Simulation summary

- Mn2IrCo2NiAl2 in Imma: SevenNet-l3i5 (machine-learned potential) bulk elastic modulus 188 GPa
- Au3GaLa4 in Pmm2, orthorhombic: DFT-r2SCAN bulk elastic modulus 64 GPa
- Ba2CdOsO6 in Fm-3m: DFT-r2SCAN bulk elastic modulus 134 GPa
- HfInSc2 in P4/mmm, tetragonal: PET-OMat-S (machine-learned potential) bulk elastic modulus 71 GPa
- TaAg2 in Immm: DFT-r2SCAN bulk elastic modulus 158 GPa
- BaSe2Te in P-421m: MACE-MPA-0 (machine-learned potential) bulk elastic modulus 28 GPa
- MgSn2ZnTe4 in P2/m: BEEF-vdW bulk elastic modulus 40 GPa
- Fe2CrCSn in P4/mmm: DFT-PBEsol bulk elastic modulus 196 GPa
- Hg3STe3Zn in R3m, rhombohedral: SevenNet-0 (machine-learned potential) bulk elastic modulus 37 GPa
- CrRh in R-3m: MACE-MPA-0 (machine-learned potential) (remark: not the ground state) bulk elastic modulus 180 GPa
- CaTiCl6 in R-3: DFT-PBEsol bulk elastic modulus 20 GPa
- Pt3Re in P6_3/mmc, hexagonal: DFT-r2SCAN bulk elastic modulus 304 GPa
- AgBaSi6 in P4/mmm, tetragonal: DFT-PBEsol bulk elastic modulus 77 GPa
- MgY2SiO6 in R-3: DFT-r2SCAN bulk elastic modulus 185 GPa
- Ba5Bi2OSe in P4/mmm, tetragonal: DFT-r2SCAN bulk elastic modulus 35 GPa
- O3PbRu in P2_1/m, monoclinic: DFT-r2SCAN bulk elastic modulus 86 GPa; vs measured: O3PbRu (orthorhombic perovskite Pbnm, Pnma): bulk modulus 189.8 GPa (powder, 300 K, synchrotron XRD in diamond anvil cell)
- blue gold (AuIn2): PET-OMAD-S (machine-learned potential) bulk elastic modulus 68 GPa
- Al2Co3Ti in P4/mmm, tetragonal: MACE-MPA-0 (machine-learned potential) bulk elastic modulus 173 GPa
- Ag2As2Cs3K in Pm, monoclinic: DFT-r2SCAN bulk elastic modulus 19 GPa
- AuIn4Pd2 in C2/m, monoclinic: SevenNet-l3i5 (machine-learned potential) bulk elastic modulus 73 GPa
- CdMgS2 in P-4m2, tetragonal: DFT-HSE06 bulk elastic modulus 60 GPa
- MgMnSi in P4/nmm, tetragonal: SevenNet-0 (machine-learned potential) (remark: doubtful: it relaxed to a cell whose proportions differ from the given one's by over 8%) bulk elastic modulus 77 GPa
- AlPt in P6_3/mmc, hexagonal: DFT-PBEsol bulk elastic modulus 160 GPa
- Ba2CsP2Rb in P-4m2, tetragonal: DFT-r2SCAN bulk elastic modulus 23 GPa
- Zn3GaFeO6 in R3m: PET-OMat-S (machine-learned potential) bulk elastic modulus 147 GPa
- Ga3Al3As2Sb4 in P3m1: DFT-PBEsol bulk elastic modulus 56 GPa
- NbPt2 in Fd-3m: DFT-HSE06 bulk elastic modulus 268 GPa
- CuAgPO3 in Pc: DFT-r2SCAN bulk elastic modulus 33 GPa
- CsCl-type AlPd, in the unit cell of PdGa: DFT-r2SCAN bulk elastic modulus 151 GPa
- Ru7W6 in R-3m, rhombohedral: PET-OMat-S (machine-learned potential) bulk elastic modulus 282 GPa
- Cl6InTi in R-3, rhombohedral: DFT-r2SCAN bulk elastic modulus 29 GPa
- CsLaSeTe in R3m, rhombohedral: DFT-r2SCAN bulk elastic modulus 30 GPa